Calculated properties

Co3NiSi8 (space group Cmmm), at 5 GPa / r²SCAN / average DOS within approximately ±0.4 eV of the Fermi level: 0.233 states/eV per atom
PdNiGeSi (space group Pm, No. 6), at 6 GPa / GGA-PBEsol / average DOS within approximately ±0.4 eV of the Fermi level: 0.268 states/eV per atom
CaCeCuO₄ (space group Aem2, No. 39), +0.5% biaxial strain in the (001) plane / DFT-LDA / average DOS within approximately ±0.4 eV of the Fermi level: 0.354 states/eV per atom / energy difference ΔE with respect to the unstrained lattice: 0.339 meV per atom / average in-plane normal stress (+ tensile, − compressive): 1.129 GPa
NaBiSTe (space group Pmm2, No. 25) / DFT-LDA / average DOS within approximately ±0.4 eV of the Fermi level: 0.242 states/eV per atom
In₁₀GaGe (space group C2, No. 5) / GGA-PBEsol / average DOS within approximately ±0.4 eV of the Fermi level: 0.464 states/eV per atom
GaMn (space group Pm3̄m, No. 221) / GGA-PBE (remark: not the ground state; doubtful) / average DOS within approximately ±0.4 eV of the Fermi level: 1.478 states/eV per atom
InLiO (space group P4₂22, No. 93), at 2 GPa / GGA-PBE / average DOS within approximately ±0.4 eV of the Fermi level: 0.306 states/eV per atom
IrNiSi₂ (space group Pm, No. 6) / r²SCAN / average DOS within approximately ±0.4 eV of the Fermi level: 0.259 states/eV per atom
Mo₂Cr₂CN₃ (space group P6̄m2, No. 187), P-6m2 order with 15% unlike pairs / DFT-LDA / average DOS within approximately ±0.4 eV of the Fermi level: 0.531 states/eV per atom
NdSb (space group I4/mmm, No. 139), +4.5% shear strain between [100] and [001] / GGA-PBEsol / average DOS within approximately ±0.4 eV of the Fermi level: 2.782 states/eV per atom / largest local magnetic moment (spin contribution): 3.006 μB / energy difference ΔE with respect to the unstrained lattice: 2.646 meV per atom / shear stress σs: 0.602 GPa [expt.: unstrained NdSb (antiferromagnetic phase of rock salt structure, Fm-3m): ordered moment = 2.9 μB (for Nd)]
NbW₂MoSe₈ (space group P6̄m2, No. 187), -4.5% biaxial strain in the (0001) plane / GGA-PBE / average DOS within approximately ±0.4 eV of the Fermi level: 0.264 states/eV per atom
Fe2PCl (space group P4mm), on the lattice of Mn2PCl / rev-vdW-DF2 / average DOS within approximately ±0.4 eV of the Fermi level: 1.068 states/eV per atom / largest local magnetic moment (spin contribution): 1.621 μB
TaMo₂ReS₈ (space group Pmm2, No. 25), -1% biaxial strain in the (010) plane / vdW-DF-C09 / average DOS within approximately ±0.4 eV of the Fermi level: 0.383 states/eV per atom
PtCo₇Ge₇Si (space group Cm, No. 8) / RPBE / average DOS within approximately ±0.4 eV of the Fermi level: 0.569 states/eV per atom
LiNbS₂ (space group P6̄m2, No. 187) / GGA-PBE / average DOS within approximately ±0.4 eV of the Fermi level: 0.329 states/eV per atom
HfCrN₂ (space group P6̄, No. 174), on the lattice of HfMoN2 / GGA-PBE (remark: doubtful) / average DOS within approximately ±0.4 eV of the Fermi level: 0.520 states/eV per atom
CdPb₃Cu₂O₆ (space group P4mm, No. 99), on the lattice of CdSn3Cu2O6 / r²SCAN / average DOS within approximately ±0.4 eV of the Fermi level: 0.211 states/eV per atom / spin polarization near EF: -7.97 %
AgInI4 (space group P-3m1) / DFT-LDA / average DOS within approximately ±0.4 eV of the Fermi level: 0.721 states/eV per atom
Ni₃Sb₂PCl (space group C2, No. 5), -2% uniaxial strain along [001] / GGA-PBEsol / average DOS within approximately ±0.4 eV of the Fermi level: 0.521 states/eV per atom / energy difference ΔE with respect to the unstrained lattice: 1.486 meV per atom / uniaxial normal stress (compression negative): -1.442 GPa
Pt₄S₃Se₃Te₂ (space group Pm, No. 6) / vdW-DF-cx / average DOS within approximately ±0.4 eV of the Fermi level: 0.263 states/eV per atom
Pt₄GeSi₃ (space group Pmc2₁, No. 26) / rSCAN (remark: doubtful: the average over energy may be far from the value at the Fermi level itself, and can even change the other way) / average DOS within approximately ±0.4 eV of the Fermi level: 0.238 states/eV per atom
In₂NAs (space group P3m1, No. 156), +0.75% biaxial strain in the (0001) plane / GGA-PBE / average DOS within approximately ±0.4 eV of the Fermi level: 0.148 states/eV per atom / energy difference ΔE with respect to the unstrained lattice: 0.715 meV per atom / average in-plane normal stress (+ tensile, − compressive): 0.822 GPa
Ti₇NiSi₈ (space group Cm, No. 8) / WC / average DOS within approximately ±0.4 eV of the Fermi level: 0.517 states/eV per atom
In₂PI (space group P3m1, No. 156), at 3 GPa / r2SCAN+D3(BJ) / average DOS within approximately ±0.4 eV of the Fermi level: 0.194 states/eV per atom